{"formula": "ScCrC₂", "sg": "P6₃/mmc, hexagonal", "xc": "GGA-PBE", "magnetic moment per atom [μB per atom]": 0.00}
{"formula": "Pd₄In₃Ga", "sg": "Pm3̄m, cubic", "xc": "r²SCAN", "volume per atom [Å^3/atom]": 19.3}
{"formula": "NaAlC", "sg": "P4/nmm, tetragonal", "xc": "r²SCAN", "heat of formation [eV per atom]": 0.06}
{"formula": "TlCuFe₂Se₄", "sg": "P4₁22, tetragonal", "case": "transition: Néel", "xc": "r2SCAN+rVV10 fit to orders", "mean-field Néel temperature T_N from energy mapping [K]": 1530, "Curie–Weiss temperature ΘCW from exchange parameters fitted to magnetic orderings [K]": -1971, "magnon bandwidth from energy mapping [meV]": 199, "spin-wave velocity vsw from exchange constants fitted to different magnetic orders [km/s]": 54.8}
{"formula": "Cs2TlBiI6", "sg": "C2/m", "xc": "r2SCAN+rVV10", "calculated band-gap energy [eV]": 2.66}
{"formula": "NbON", "sg": "P4/nmm, tetragonal", "xc": "r2SCAN+rVV10", "volume per atom [Å^3/atom]": 11.7, "experiment": "NbON (P21/c): volume = 10.65 Å³/atom (diffraction)"}
{"formula": "Ba₃Ac₂Sb₂Se₃", "sg": "R3m, rhombohedral", "case": "compare: mixture", "xc": "PBE against the same mixture", "E(compound) − E(competing-phase mixture) in DFT-PBE [meV per atom]": 41}
{"formula": "TlIn₃Se₄", "sg": "P4/nbm, tetragonal", "xc": "GGA-PBEsol", "volume per atom [Å^3/atom]": 26.8}